Compound; Space group; Case; Theory; Remark; Result; observed
monoclinic Cr3Au7; C2/m; -; HSE06 hybrid DFT; not the ground state; "density of states within about 0.2 eV of the Fermi level 0.256 states/eV per atom; spin polarisation near the Fermi level 1.10 %; largest spin moment on one atom 4.147 μB"; -
tetragonal Zr2Nb4TaMoGe4; I4mm; -; PET-OMAD-S (machine-learned potential); -; energy of formation -0.47 eV/atom; -
monoclinic Co3Ni8; C2/m; -; DFT (PBEsol); -; theoretical band gap 0.00 eV; -
tetragonal Ca2NbO4; I4/mmm; -; MACE-MPA-0 (machine-learned potential); without LO-TO splitting; top optical phonon 636 cm-1; -
davemaoite (CaSiO3); Pm-3m; at 6 GPa; r2SCAN meta-GGA; -; theoretical band gap 5.18 eV; -
HfRe2S3Se2Te; Cm; -2.4% biaxial strain in the (001) plane, other dimensions held; HSE06 hybrid DFT; -; theoretical smallest direct gap 1.525 eV; -
monoclinic ordered SnCd0.5Hg0.5Se2; P2/m; -; r2SCAN meta-GGA; -; energy of formation -0.35 eV/atom; -
orthorhombic C2H4S2; Pna21; at 1.5 GPa; HISS; -; theoretical smallest direct gap 3.647 eV; -
tetragonal Ti4MnAg3; P4/mmm; -; HSE06 hybrid DFT; doubtful: it includes the strain energy of another functional's geometry; energy of formation 0.15 eV/atom; -
triclinic C6H6N4O2; P-1; +3% biaxial strain in the (001) plane; HSE06+D3; -; "lattice constant a 5.170 Å; lattice constant b 7.251 Å; lattice constant c 9.875 Å; density 1.618 g/cm³; mean distance to the nearest neighbour 1.149 Å; shortest distance from N to its first shell of neighbours 1.011 Å"; C6H6N4O2 (P-1): a = 5.025, b = 7.098, c = 10.12 Å (single crystal, 153 K, single-crystal diffraction, on the paper's own axes)
TaRuFeTl; F-43m; -; optB88-vdW; -; theoretical band gap 0.00 eV; -
Ba2LaIrO6; C2/m; -; r2SCAN meta-GGA; -; energy of formation -2.57 eV/atom; -
trigonal BaIrSnO6; P312; -; SevenNet-l3i5 (machine-learned potential); -; volume 16.3 Å³/atom; -
trigonal PbMn2Cl6; P-31m; -; PET-OMat-S (machine-learned potential); -; lowest optical phonon at the zone centre (negative if imaginary) 45.27 cm⁻¹; -
tetragonal Na2AgBiS4; P4/n; P-4 order with 33% unlike pairs; PET-OMAD-S (machine-learned potential); -; highest zone-centre vibration of the computed cell 330.9 cm⁻¹; -
magnetite (Fe3O4); Fd-3m; +1% uniaxial strain along [110]; MACE-MPA-0 (machine-learned potential); -; volume 11.5 Å³/atom; unstrained Fe3O4 (Fd-3m): volume = 10.56 Å³/atom (diffraction)
NdTeF; P4/nmm; -; DFT (PBEsol); -; net moment 1.02 μB/atom; -
trigonal Pd5Ni2Si2Ge2; P3m1; -; r2SCAN meta-GGA; -; theoretical band gap 0.00 eV; -
tetragonal MoAl8; I4/mmm; -; DFT (PBEsol); -; volume 15.8 Å³/atom; -
L10 MnGa; P4/mmm; -; OFR2; not the ground state; "density of states within about 0.4 eV of the Fermi level 1.206 states/eV per atom; largest spin moment on one atom 2.503 μB"; -
hexagonal RuCo5Cu2; P-6m2; +2.25% shear strain between [11-20] and [0001]; PBEsol+DMFT; -; "largest lasting moment of a d shell in the paramagnet 0.803 μB; largest instantaneous moment of a d shell 1.615 μB; mass enhancement of the quasiparticles 2.038"; -
orthorhombic ordered MnGaAl0.5In0.5; Pmm2; Pmm2 order with 0% unlike pairs; HSE06 hybrid DFT; -; "density of states within about 0.4 eV of the Fermi level 0.326 states/eV per atom; spin polarisation near the Fermi level -5.46 %; largest spin moment on one atom 3.389 μB"; -
A15 Nb3In; -; +2% biaxial strain in the (001) plane, other dimensions held; HSE06 hybrid DFT; -; "density of states within about 0.2 eV of the Fermi level 1.011 states/eV per atom; energy relative to the unstrained cell 13.92 meV/atom; mean in-plane stress, positive in tension 6.137 GPa"; -
orthorhombic C4H12Si; Pnma; at 4 GPa; r2SCAN+D3(BJ); -; volume 7.1 Å³/atom; -